Calculated properties

Q: What does HSE give for Mg4ZnHgAs4 (P3m1) (1 + 1 superlattice)?
A: The volume is 21 Å³ per atom.

Task: estimate the PET-OMat-S (machine-learned potential) result for Pt3Ni3Cu2Rh2Ta2 (R3m) (1 + 1 superlattice).
Answer: volume 14 Å³ per atom

Q: What does PET-OMat-S+D3(BJ) (machine-learned potential) give for ordered Mg0.5Zn0.5O (P3m1) (3 + 3 superlattice)?
A: The volume is 12 Å³ per atom.

Task: estimate the GGA-PBEsol result for ordered Y2CSe0.5S0.5 (R3m) (2 + 2 superlattice).
Answer: volume 19 Å³ per atom

Task: estimate the GGA-PBEsol result for ordered Cs1.5Rb0.5KAs (P3m1).
Answer: volume 42 Å³ per atom

Q: What does rSCAN give for Al5W (P6322)?
A: The volume is 15 Å³ per atom.

Q: What does GGA-PBEsol give for Y2SiGe (Amm2) (3 + 3 superlattice)?
A: The volume is 22 Å³ per atom.

Q: What does r²SCAN give for BaSrNi2Zn2Si4 (C222)?
A: The volume is 18 Å³ per atom.

Q: What does GGA-PBEsol give for A15 PtCr3 (Pm-3n)?
A: The volume is 12 Å³ per atom.
When it is measured, the volume is 13.08 Å³/atom (diffraction).

Task: estimate the r²SCAN result for Au2W3Ta3 (R-3) (2 + 2 superlattice).
Answer: volume 17 Å³ per atom

Task: estimate the PET-OMat-S (machine-learned potential) result for In3Hf (I4/mmm).
Answer: volume 23 Å³ per atom

Q: What does r²SCAN give for Hf2CSe (R3m)?
A: The volume is 16 Å³ per atom.